According to our DFT code (PBE-D4), the MOF Ca(pyz)2GeF6 has a free diameter of the channel bottleneck of 4.09 Å, an energy released on binding CO2 of 29.5 kJ/mol and an energy released on binding C2H2 of 41.8 kJ/mol.
At the r²SCAN level, Si: silicon with 1 Ni, 1 P and 2 H added, and 2 Si removed, structure b5b307 shows an E − E_start of -0.49 eV.
According to PBE+U, Pd(100)|MgO|NiO|MgO at +1.5% strain has a WF of 3.38 eV, an ordering energy E_ord of 92.8 meV, a thin-film stress of -15.4 N/m and an ideal work of separation of 0.733 J m-2.
According to r²SCAN, a hydrogen interstitial defect (H_{i}) in monoclinic Tb2ScNi2 (C2/m, No. 12) (remark: 4f moments left out) has a binding energy of an extra hydrogen atom to the host lattice of 0.88 eV, a relaxation volume Ω_rel of an interstitial hydrogen atom of -0.2 Å3 and a change in total magnetic moment of the cell on adding one H atom of 0.00 Bohr magnetons.
According to r²SCAN+rVV10, the (011) facet of monoclinic CaPb(OH)4 (P2/m, No. 10) (remark: perhaps lowered by a distortion) has an E_surf of 0.30 J m-2.
At the r²SCAN+rVV10 level, BaIrGe3 (I4mm) shows a cell volume per atom of 21.0 Å³ per atom.
According to r²SCAN, the (121) facet of orthorhombic Er3Cu4Ge4 (Immm, No. 71) has a non-dissociative H2 adsorption energy with the r2SCAN functional of -0.23 eV.
According to r²SCAN with independent particles and HSE06's gap, at 193 nm, tetragonal zirconium silicate (I4_1/amd, No. 141) (gap: HSE06, wavelength: 193, thickness: 500) has a real part of the refractive index at 193 nm (provided the direct gap exceeds the photon energy) of 2.36 and a birefringence at 193 nm (if below the direct band gap) of 0.015.
According to r²SCAN+rVV10, monoclinic IrCuAs4 (P2/m, No. 10) has a ρ of 8.63 g/cm^3, a formation energy with respect to competing phases of 131 meV atom⁻¹, an atomization energy per atom of 4.18 eV per atom and a Fermi-level density of states of 0.41 per eV per atom.
According to HSE, RaMg2Bi2 (P-3m1) has a calculated minimum direct band gap of 0.85 eV.
At the r²SCAN level, orthorhombic Ra3CoScO6 (Cmcm, No. 63) shows a ρ of 7.70 g/cm^3 and an atomization energy per atom of 5.35 eV per atom.
At the r²SCAN+rVV10 level, rhombohedral Ac3SbSe3 (R3c, No. 161) shows a calculated minimum direct band gap of 1.10 eV.
According to GGA-PBE, the (111) surface of LiIrGa2 (Fm-3m) (another cut) has an E_surf of 0.85 J m-2.
At the r²SCAN+D4 level, AgSe (C2/m) shows a net spin moment of 0.00 μB per atom.
According to r²SCAN, tetragonal AgCuZnCl4 (I-4, No. 82) has a ρ of 3.77 g/cm^3, a formation energy with respect to competing phases of 25 meV atom⁻¹ and an atomization energy per atom of 2.82 eV per atom.
At the GGA-PBE level, Ni Σ5(310) with Ta shows an ideal work of separation of 4.22 J m-2, a segregation energy E_seg of -1.14 eV per solute, a grain-boundary embrittlement energy E_emb of -0.803 eV per solute and a segregation energy of the least strongly bound solute atom of -1.14 eV.
According to HSE, orthorhombic Tl2SnO3 (Cmcm, No. 63) has a calculated minimum direct band gap of 1.89 eV and a calculated energy gap including spin-orbit interaction of 1.72 eV.
According to r²SCAN, orthorhombic strontium hydride has a cell volume per atom of 14.8 Å³ per atom. In experiments on it, the volume is 14.93 Å³/atom (293 K, diffraction).
At the r²SCAN level, orthorhombic Ho2Ni2Al (Immm, No. 71) shows a ρ of 8.65 g/cm^3, a formation energy with respect to competing phases of -10 meV atom⁻¹ and a Fermi-level density of states of 0.56 per eV per atom.
According to r²SCAN, double perovskite strontium aluminum tantalate has a ρ of 6.74 g/cm^3, a formation energy with respect to competing phases of -55 meV atom⁻¹ and an atomization energy per atom of 6.59 eV per atom.
At the GGA-PBE level, the (001) facet of tetragonal Cu2As (P4/nmm, No. 129) shows a vacuum work function of 4.74 eV.
At the r²SCAN level, YCuSn (P63mc) shows a cell volume per atom of 21.5 Å³ per atom.
At the HSE06+D3 level, monoclinic Zn2HfTiN4 (Pm, No. 6) shows a calculated minimum direct band gap of 2.77 eV, a ρ of 7.76 g/cm^3 and a formation energy with respect to competing phases of 25 meV atom⁻¹.
According to VASP (PBE-TS), LAU-type GeO2 at 220 K and 1 bar (Kr alone) has an intracrystalline transport barrier of 12.5 RT and a log10 of the Henry coefficient K_H in mol/(kg bar) of 2.13.
At the r²SCAN+rVV10 level, zircon-type scandium vanadate (I4_1/amd, No. 141) shows an enthalpy of formation of -3.18 eV per atom.
According to r²SCAN, LiBaRh4 (P-6m2) has an enthalpy of formation of -0.08 eV per atom.
At the r²SCAN level, ZrO2: monoclinic ZrO2 with 2 Cl and 1 F added, and 2 O removed, in charge state +1, structure 95081c shows an E − E_start of -0.64 eV.
According to our DFT code (r²SCAN), cubic AlN, doped with 10^15 cm⁻³ Mg, grown at 1300 °C with anion share 1 and 10^−1 bar of hydrogen, annealed at 1100 °C (remark: hydrogen from H2 or its compound with the anion, whichever gives it the lower chemical potential) has a Fermi level E_F at T = 300 K of 0.342 eV and a supersaturation Δμ of -2.09 eV.
At the Quantum ESPRESSO (PBE, charged gate) level, the Cl–Si3Ge1Si1–NC film strained by +1% and hole-doped to 24.5×10¹² cm⁻² shows a Stark-induced change in the band gap of -136 meV.
According to our DFT code (PBEsol), 20 nm P-doped Si layer (1×10²¹ cm⁻³) on a substrate doped with B (1×10¹⁸ cm⁻³) after annealing at 1250 °C for 0.01 s has a R_sh of 179 Ω/sq and an electrically active surface concentration of 42.6 10¹⁹ cm⁻³.
According to r²SCAN, rhombohedral Ca2SbI (R-3m, No. 166) has a ρ of 3.91 g/cm^3, a formation energy with respect to competing phases of 10 meV atom⁻¹ and an atomization energy per atom of 3.47 eV per atom.
According to r²SCAN, monoclinic Li4Cr2O5 (C2/m, No. 12) has a largest atomic magnetic moment of 2.39 Bohr magnetons, a spontaneous magnetization of 0.00 T and an energetic preference for ferromagnetism over the lowest-lying alternative ordering of -44 meV per magnetic atom.